Computed values

Crystal & Symmetry & System & experimental value & Functional & Result \\
\hline
cubic CsNa$_{3}$Cl$_{4}$ & Pm$\bar{3}$m, no. 221 & - & - & DFT-LDA & electron band mass 0.41 m_e \\
zinc-blende CdTe & F-43m & - & volume = 34.01 Å³/atom (diffraction) & PET-OMat-S+D3(BJ) (machine-learned potential) & average volume per atom 34.7 Å^3/atom \\
delafossite copper aluminum oxide & R$\bar{3}$m, no. 166 & - & - & WC & electron band mass 0.65 m_e \\
cubic Li$_{4}$IBr$_{3}$ & Pm$\bar{3}$m, no. 221 & - & - & PBE0@PBE & computed energy band gap 6.67 eV \\
V2WCN2 & P3m1 & - & - & DFT (r2SCAN) & DOS near E$_{F}$ (about ±0.2 eV) 0.206 states/eV per atom; Voigt–Reuss–Hill shear modulus 266.2 GPa; Hill-averaged Young's modulus 639.9 GPa; single-crystal elastic constant C11 677.7 GPa; single-crystal elastic constant C12 207.4 GPa; single-crystal elastic constant C13 137.7 GPa \\
T2-MgAl$_{2}$C$_{2}$ & - & +2% uniaxial strain along [11-20] & - & mBJ & electron band mass 0.40 m_e \\
tetragonal ScAlN$_{2}$ & P4/mmm, no. 123 & +3.6% uniaxial strain along [110] & - & DFT-LDA & average volume per atom 9.9 Å^3/atom \\
Nowotny–Juza lithium zinc arsenide & - & -1% biaxial strain in the (001) plane & - & PET-OMat-S+D3(BJ) (machine-learned potential) & average volume per atom 16.5 Å^3/atom \\